First-principles data

CuS (copper(II) sulfide) [Pmmn, #59] was studied in DFT (LDA), where its atomic volume equals 14.5 Å³ per atom. In experiments on CuS (P63/mmc), the volume is 17.01 Å³/atom (diffraction). AgAuCd2Bi2 [R3m] (+0.5% biaxial strain in the (0001) plane) was studied in SevenNet-l3i5 (machine-learned potential), where its atomic volume equals 26.2 Å³ per atom. Within PET-OMat-S (machine-learned potential), Al6RhCo [P-6m2, #187] is found to have an atomic volume of 14.9 Å³ per atom. Within CHGNet 0.3.0 (machine-learned potential), SnMn3 [I4/mmm, #139] ((001)-plane biaxial strain: +3.6%) (remark: doubtful: it relaxed to a cell whose proportions differ from the given one's by over 8%) is found to have an atomic volume of 15.8 Å³ per atom. In experiments on unstrained SnMn3 (P63/mmc), the volume is 15.77 Å³/atom (diffraction). MnVTa2 [P2/m, #10] ((001)-plane biaxial strain: -1%) was studied in MACE-MPA-0 (machine-learned potential), where its atomic volume equals 15.2 Å³ per atom. Within rigid-ion Morse (force field), Ca2SiO4 [P-3m1] is found to have an atomic volume of 13.2 Å³ per atom. Experimentally, Ca2SiO4 (P21/c) has a volume of 12.38 Å³/atom (diffraction). VTaCN [R3m, #160] was studied in DFT-PBEsol, where its atomic volume equals 9.8 Å³ per atom. Within DFT-PBE, cubic perovskite VSrO3 (ISPIN = 1) is found to have an atomic volume of 11.5 Å³ per atom. In experiments on VSrO3 (Pm-3m), the volume is 11.35 Å³/atom (diffraction).